First-principles data

Mn4Pt5 [I4/mmm] by SOGGA11 => calculated energy gap 0.00 eV
NbW4V5 [P4/mmm] by HSE06 hybrid DFT => calculated energy gap 0.00 eV
hexagonal niobium diboride, +3.6% biaxial (10-10) strain at constant perpendicular cell length by HSE12s => calculated energy gap 0.00 eV; vs measured: unstrained NbB2 (P6/mmm): band gap = 0 eV (a metal, no gap)
SrMg3PbN4 [Cm], under uniaxial strain of +3% in the [001] direction, other dimensions fixed by r2SCAN meta-GGA => calculated energy gap 0.62 eV
ordered Cd0.375Hg0.125Zn0.5Se [R3m], at p = 1.5 GPa by HSE06 hybrid DFT => calculated energy gap 1.17 eV
YNiCu [Pmma], ε_biax = -1% in the (100) plane by PBEsol+DMFT => calculated energy gap 0.00 eV
2H-tantalum(IV) selenide, uniaxial strain ∥ [11-20]: -1% by HSE06+D3(BJ) => calculated energy gap 0.00 eV; vs measured: unstrained TaSe2 (P63/mmc): band gap = 0 eV (a metal, no gap)
body-centered cubic columbium, ε_biax = +0.8% in the (110) plane by r2SCAN meta-GGA => calculated energy gap 0.00 eV; vs measured: unstrained Nb (Im-3m): band gap = 0 eV (a metal, no gap)
Hf3NbAl12 [Im-3m], constrained to the Ti3NbAl12 lattice by HSE06 hybrid DFT => calculated energy gap 0.00 eV
KMgCuSe2 [P2/c], constrained to the KMgCuS2 lattice by HSE06 hybrid DFT => calculated energy gap 2.98 eV
Rb4O8ICl3 [Imm2], -2% uniaxial strain along [010] by HSE06 hybrid DFT => calculated energy gap 3.09 eV
TmTlTe2 [R-3m] by DFT-LDA (remark: not the ground state) => calculated energy gap 0.00 eV
barium ozonide [C2/c], strained +2.4% in shear between [001] and [010] by DFT (PBEsol) => calculated energy gap 0.00 eV
CrMoP2 [P-3m1] by HSEsol => calculated energy gap 0.00 eV
TaTe2 [Pa-3] by rev-vdW-DF2 => calculated energy gap 0.00 eV; vs measured: TaTe2 (C2/m): band gap = 0 eV (metallic, no gap)
ordered Cd0.25Hg0.75Te [I-42m], ε_biax = +1% in the (100) plane by HSE06 hybrid DFT => calculated energy gap 0.22 eV
Ag2Sb2MnSe6 [C2/m], constrained to the Ag2Sb2MnS6 lattice by DFT (PBEsol) => calculated energy gap 0.00 eV
C6H4ClNO2 [P-1], at 1.5 GPa by HSE06+D3 => calculated energy gap 4.38 eV
Ac2SeTeCl2 [P-3m1] by M06-SX => calculated energy gap 1.67 eV
NaIn2Br3 [C2/m], C2 configuration, 50% heteroatomic pairs by HSE06 hybrid DFT => calculated energy gap 2.62 eV
tetragonal tungsten bronze K0.6Li0.4NbO3 [P4/mbm] by HSE06 hybrid DFT => calculated energy gap 3.11 eV; vs measured: K0.6Li0.4NbO3 (P4bm): band gap = 3.2 eV (298 K)
In4PbGe3Te4 [Pm], ε_biax = +2.25% in the (001) plane by DFT-LDA => calculated energy gap 0.00 eV
IrCu4Ag [P3m1], uniaxial strain ∥ [11-20]: +3% by HISS => calculated energy gap 0.00 eV
PbBeZn2Se4 [P3m1] by DFT (PBEsol) => calculated energy gap 0.29 eV